Pb5SSe3Te in I4mm
functional: DFT-HSE06
enthalpy of formation: -0.55 eV atom⁻¹

GaZn4Pt5 in #123
functional: vdW-DF2
remark: doubtful: it includes the strain energy of another functional's geometry
enthalpy of formation: -0.29 eV atom⁻¹

TaKO3 in #148
functional: DFT-HSE06
enthalpy of formation: -2.73 eV atom⁻¹
lab value: TaKO3 (perovskite, Pm-3m): formation enthalpy = -1408 kJ/mol (powder, calorimetry)

FeRbO6I in #149
functional: vdW-DF-cx
remark: doubtful: it includes the strain energy of another functional's geometry
enthalpy of formation: -0.91 eV atom⁻¹

Hf2Ni3Cu4 in C2/m
functional: r2SCAN+rVV10
enthalpy of formation: -0.32 eV atom⁻¹

In5GaP6 in C2
functional: r2SCAN+D3(BJ)
enthalpy of formation: -0.38 eV atom⁻¹

CsBH4 in #216
functional: DFT-r2SCAN
enthalpy of formation: -0.46 eV atom⁻¹
lab value: CsBH4 (face-centred cubic, Fm-3m): formation enthalpy = -63 kcal/mol (298 K)

Pt2Sn2TiSe10 in #12, two-dimensional crystal, 1-layer-thick film
functional: rVV10
enthalpy of formation: -0.35 eV atom⁻¹

RhCo3As4P4 in #1
functional: DFT-HSE06
enthalpy of formation: -0.49 eV atom⁻¹

Hf7ZrV6Fe6W4 in R3m
functional: DFT-r2SCAN
enthalpy of formation: -0.09 eV atom⁻¹

AlCu3Nb2 in #194
functional: r2SCAN+D3(BJ)
remark: doubtful: it includes the strain energy of another functional's geometry
enthalpy of formation: -0.15 eV atom⁻¹

Al4Ga4Te3SeS4 in #156
functional: MS-PBEl
remark: doubtful: it includes the strain energy of another functional's geometry
enthalpy of formation: -0.60 eV atom⁻¹